compound, symmetry, case, method, remark, calculated VBM–CBM gap [eV], observed
HfTi3O8, Immm, -0.75% uniaxial strain along [010], GFN1-xTB (tight binding), -, 1.48, -
intermetallic LiRuPb₂, "Fm3̄m, no. 225", -, PBE+SOC, -, 0.00, -
HfZr₃O₈ (hafnium zirconium oxide), "Pmmm, no. 47", -, GW (G0W0@PBE), -, 4.82, -
SrSc₂TiO₆ (strontium scandium titanium oxide), "P4/mmm, no. 123", -, HSE06, "doubtful: the step to a band edge, which was taken from another method's bands, may not hold here", 0.90, -
ScGaAl2O6, R3, -, GW (G0W0@PBEsol), -, 6.25, -
KLaSn₂O₆ (potassium lanthanum tin oxide), "P4/mmm, no. 123", +1.6% equibiaxial strain in (001), PBEsol, -, 1.31, -
Cd6Se5Te, Cm, +0.75% biaxial strain in the (010) plane, PBE0@PBE, -, 1.71, -
WMoSSe₃, "P3m1, no. 156", "[11̄00], [112̄0] shear strain component = +1.5%", GFN1-xTB (tight binding), -, 1.24, -
GaAl2N3, Cmc21, +4.5% shear strain between [010] and [100], PBE0@PBE, -, 5.36, "GaAl2N3 (alloy, P63mc): band gap 4.87 eV (film, optical transmittance and reflectance)"
YSi (yttrium silicide), "Fm3̄m, no. 225", -, PBEsol, -, 0.00, "YSi (Cmcm): band gap 0 eV (metallic, no gap)"
BaLaBiI₈ (barium lanthanum bismuth iodide), "C2, no. 5", -, PBEsol, -, 1.16, -
CrMoCN, "R3m, no. 160", -, RPBE, -, 0.00, -
Ti2N2O, Cmc21, +2.4% shear strain between [100] and [001], LDA, -, 2.00, -
RbLiNb2O6, R3, on the lattice of KLiNb2O6, HSE06@PBE, -, 5.95, -
CsHg₄As₃ (cesium mercury arsenide), "P4/mmm, no. 123", -, HSEsol, -, 0.00, -
InAlS₃ (indium aluminum sulfide), "R3c, no. 161", +2% equibiaxial strain in (0001), GLLB-SC, -, 3.01, -
ZrHf₇Si₈ (zirconium hafnium silicide), "Pmmm, no. 47", -, PBEsol, -, 0.00, -
Ba₂SrTi₃O₉ (barium strontium titanium oxide), "P4mm, no. 99", +1.5% equibiaxial strain in (100), optB88-vdW, -, 1.84, -
Cu₂CdSnO₄ (copper cadmium tin oxide), "P3̄m1, no. 164", -, LDA+U, -, 0.00, -
SnSiO₄, "P2₁/c, no. 14", -1.2% equibiaxial strain in (001), r²SCAN, -, 3.09, -
BaPbTi₂O₆ (barium lead titanium oxide), "Amm2, no. 38", external pressure of 6 GPa, HSE06, -, 3.23, -
RbLuSe₂ (rubidium lutetium selenide), "R3̄m, no. 166", "under uniaxial strain of +3% in the [0001] direction, other dimensions fixed", PBEsol, -, 1.72, -
Ba₂SnGeS₄, -, freestanding sheet, HSE06@PBE, -, 0.81, -
2H-CuAlO₂, -, -, PBE, -, 1.82, -